Simulation summary

Within DFT-LDA, RhFe₃ (space group Pm3̄m, No. 221) (remark: not the ground state; doubtful; without LO-TO splitting) is found to have a highest zone-center phonon frequency of 230 cm-1.

Within r2SCAN meta-GGA, L12 Ir₃Sc (remark: without LO-TO splitting) is found to have a highest zone-center phonon frequency of 261 cm-1.

Within r2SCAN+rVV10, 2H-tin disulfide is found to have a volume of 23.0 Å³/atom.

Within DFT-LDA, B3 zinc oxide is found to have a volume of 11.5 Å³/atom. In experiments on ZnO (P63mc), the volume is 11.80 Å³/atom (diffraction).

Within r2SCAN meta-GGA, CaIrO3-type magnesium metagermanate is found to have a lattice constant a of 2.809 Å, a lattice constant b of 9.342 Å, a lattice constant c of 6.931 Å, a density of 5.292 g/cm³, a mean distance to the nearest neighbour of 1.929 Å and a shortest distance from O to its first shell of neighbours of 1.899 Å. Experimentally, MgGeO3 (ilmenite, R-3) has a density of 4.97 g/cm³.

Within HSE06 hybrid DFT, Al₃PtZr₃Si₂ (space group P6̄2m, No. 189) is found to have a computed band gap of 0.00 eV.

lithium tetraselenophosphate (space group P4̄3m, No. 215) was studied in DFT-LDA, where its bulk modulus equals 10 GPa.

Within PET-MAD-S 1.6 (machine-learned potential), CaRbCsBr₄ (space group I4mm, No. 107) is found to have a formation energy of -2.28 eV/atom.

RbSr2TlI6 (space group R3) was studied in PET-OMAD-S+D3(BJ) (machine-learned potential), where its elastic constant C44 equals 7.01 GPa, its highest zone-centre vibration of the computed cell equals 137.5 cm⁻¹, its Poisson's ratio (Hill average) equals 0.402, its longitudinal speed of sound in a polycrystal equals 2.174 km/s, its transverse speed of sound in a polycrystal equals 0.879 km/s and its elastic Debye temperature equals 83.89 K.

Within rVV10, Mo₂SnS₅Se (space group Cm, No. 8) ((001) biaxial strain, ε = -2%) (remark: doubtful) is found to have an energy relative to the unstrained cell of 5.243 meV/atom.

RhNb (space group P2/m, No. 10) (at 12 GPa) was studied in DFT (PBEsol), where its lowest optical phonon at the zone centre (negative if imaginary) equals 92.94 cm⁻¹.

SnSrN₂ (space group I4̄2d, No. 122) was studied in rSCAN, where its volume equals 17.0 Å³/atom.